Computed values

compound  space group  case  theory  remark  result  measured
AuInSn3  Cc  -0.5% uniaxial strain along [001]  PBE  -  DOS within ~0.2 eV of E_F 0.398 states/eV per atom; elastic strain energy 0.108 meV atom⁻¹; uniaxial stress (tension positive) -0.255 GPa  -
Cd₃S₄Sn  #65  on the lattice of Cd3ZnS4  r2SCAN  -  DOS within ~0.2 eV of E_F 0.117 states/eV per atom  -
B₂Nb₂Ta  #127  +4.5% biaxial strain in the (001) plane, other dimensions held  LDA  -  DOS within ~0.2 eV of E_F 0.338 states/eV per atom  -
SnHgSeTe  Pmm2  +1.5% uniaxial strain along [010]  LDA (VWN)  -  DOS within ~0.2 eV of E_F 0.215 states/eV per atom; Fermi-surface average of v_F 6.486 10⁵ m/s  -
CrMnO₄  #65  at 10 GPa  r2SCAN  -  DOS within ~0.2 eV of E_F 0.202 states/eV per atom; spin polarization near E_F -98.04 %; largest on-site spin moment 2.580 μ_B  -
delta-WN  P-6m2  +2.4% biaxial strain in the (0001) plane  AM05+SOC  -  DOS within ~0.2 eV of E_F 0.560 states/eV per atom; Fermi-surface average of v_F 6.194 10⁵ m/s  -
Fe₃Si  #221  -  PBEsol  -  DOS within ~0.2 eV of E_F 0.901 states/eV per atom; Fermi-surface average of v_F 2.072 10⁵ m/s; spin polarization near E_F -50.29 %; G_VRH 64.46 GPa; polycrystalline Young's modulus (Hill) 175.2 GPa; c11 237.9 GPa  Fe3Si (Fm-3m): shear modulus = 88 GPa (experimental value quoted from Rausch and Kayser), Young's modulus = 203.07 GPa
Be₅Pd  #216  -1% biaxial strain in the (110) plane  PBEsol  -  DOS within ~0.2 eV of E_F 0.142 states/eV per atom  -
Ba2HfTe4  I4/mmm  +1.6% biaxial strain in the (001) plane  PBEsol  doubtful  DOS within ~0.2 eV of E_F 0.110 states/eV per atom  -
Fe3GaB  Pm-3m  on the lattice of Fe3GaN  PBEsol  doubtful  DOS within ~0.2 eV of E_F 0.782 states/eV per atom; spin polarization near E_F -61.54 %  -
ψ-Au₃In₂  -  -1% biaxial strain in the (0001) plane  PBE+D3  -  DOS within ~0.2 eV of E_F 0.295 states/eV per atom  -
ZrHfSi2  Pmmn  -  r2SCAN  -  DOS within ~0.2 eV of E_F 0.374 states/eV per atom  -
Pb₂SSe  #115  on the lattice of Hg2SeS  LDA  -  DOS within ~0.2 eV of E_F 0.309 states/eV per atom; Fermi-surface average of v_F 4.988 10⁵ m/s  -
CoPtSi₂  #26  -1.2% uniaxial strain along [100]  r2SCAN  -  DOS within ~0.2 eV of E_F 0.232 states/eV per atom  -
C₄GeSn₅  #160  -0.75% biaxial strain in the (0001) plane  rev-vdW-DF2  -  DOS within ~0.2 eV of E_F 0.217 states/eV per atom; elastic strain energy 0.554 meV atom⁻¹; mean in-plane stress σ_∥ (positive = tensile) -0.913 GPa  -
Hf₂N  #136  +2.4% biaxial strain in the (001) plane  PBEsol  -  DOS within ~0.2 eV of E_F 0.430 states/eV per atom; elastic strain energy 22.64 meV atom⁻¹; mean in-plane stress σ_∥ (positive = tensile) 9.653 GPa  -
MoReTe4  P-6m2  -  rev-vdW-DF2  -  DOS within ~0.2 eV of E_F 0.616 states/eV per atom; spin polarization near E_F 16.40 %  -
MnFeNi6  P4/mmm  +2.4% biaxial strain in the (001) plane, other dimensions held  PBE  -  DOS within ~0.2 eV of E_F 0.725 states/eV per atom; spin polarization near E_F -47.10 %; largest on-site spin moment 3.441 μ_B; elastic strain energy 15.01 meV atom⁻¹; mean in-plane stress σ_∥ (positive = tensile) 8.329 GPa  -
C₅Hf₂Ta₃  #166  -  r2SCAN  -  DOS within ~0.2 eV of E_F 0.239 states/eV per atom  -
In4As2NSb  Pm  -  PBEsol  -  DOS within ~0.2 eV of E_F 0.124 states/eV per atom  -
Cu₃Ni₃Sn₂  #25  -0.5% uniaxial strain along [001]  PBEsol  -  DOS within ~0.2 eV of E_F 0.502 states/eV per atom; elastic strain energy 0.123 meV atom⁻¹; uniaxial stress (tension positive) -0.585 GPa  -
MnRu₂Si  #225  on the lattice of MnFe2Si  PBE  -  DOS within ~0.2 eV of E_F 0.527 states/eV per atom; Fermi-surface average of v_F 3.551 10⁵ m/s; spin polarization near E_F 77.96 %; largest on-site spin moment 2.450 μ_B  -
CNNbTi  #123  -  MS2  -  DOS within ~0.2 eV of E_F 0.365 states/eV per atom; Fermi-surface average of v_F 7.588 10⁵ m/s  -
Re2VS4Se2  -  sheet, +4% biaxial strain in its plane  rev-vdW-DF2  -  DOS within ~0.2 eV of E_F 0.336 states/eV per atom; elastic strain energy 38.17 meV atom⁻¹; mean in-plane stress (σ_xx + σ_yy)/2 (negative in compression) 4.938 N/m  -